| Formula | Symmetry | System | Functional | Remark | Atomic volume [A^3/atom] | observed |
|---|---|---|---|---|---|---|
| AuAg2Sn | C2/m | - | DFT (r2SCAN) | - | 18.9 | - |
| h-MgO | P63/mmc | -1.5% biaxial strain in the (11-20) plane | hybrid DFT (HSE06) | - | 10.8 | unstrained MgO (Fm-3m): volume 9.31 Å³/atom (296 K, diffraction) |
| Cl6 Na2 Ti1 | P-3m1 | - | r2SCAN+SOC | - | 26.5 | - |
| O1 Po1 Sr2 | P4/nmm | - | GAM | - | 30.2 | - |
| thortveitite-type In₂Si₂O₇ | - | -1% uniaxial strain along [001] | DFT-PBEsol | - | 12.0 | unstrained In2Si2O7 (C2/m): volume 11.89 Å³/atom (300 K, diffraction) |
| Ag1 Ir1 Sc2 | P4/mmm | - | OFR2 | - | 17.9 | - |
| ZrAuCu4 | F-43m | +0.8% biaxial strain in the (111) plane | DFT-PBEsol | - | 13.7 | - |
| F6 P1 Tl1 | R-3m | - | PET-MAD-S 1.6 (machine-learned potential) | - | 14.8 | F6 P1 Tl1 (Pa-3): volume 15.64 Å³/atom (diffraction) |
| Cl1 H3 O1 | R3m | - | r2SCAN+D3(BJ) | doubtful: two programs disagree under rVV10 | 11.1 | - |
| YZrC2 | P4/mmm | - | MACE-MPA-0 (machine-learned potential) | - | 14.7 | - |
| Bi1 I6 In2 Na1 | R3 | - | PET-MAD-S 1.6 (machine-learned potential) | - | 43.5 | - |
| C3 Nb2 Ta1 Ti1 | R3m | - | MACE-MPA-0 (machine-learned potential) | - | 12.3 | - |
| Ag1 Cu5 | P4/mmm | - | DFT (r2SCAN) | - | 12.5 | - |
| O1 Ti2 Zr1 | Cmmm | - | DFT (LDA) | - | 14.1 | - |
| MgCdSTe | R3m | - | DFT-PBEsol | - | 28.3 | - |
| Al3 As2 Sb1 | I-4m2 | -4.5% biaxial strain in the (001) plane | DFT-PBEsol | - | 23.7 | - |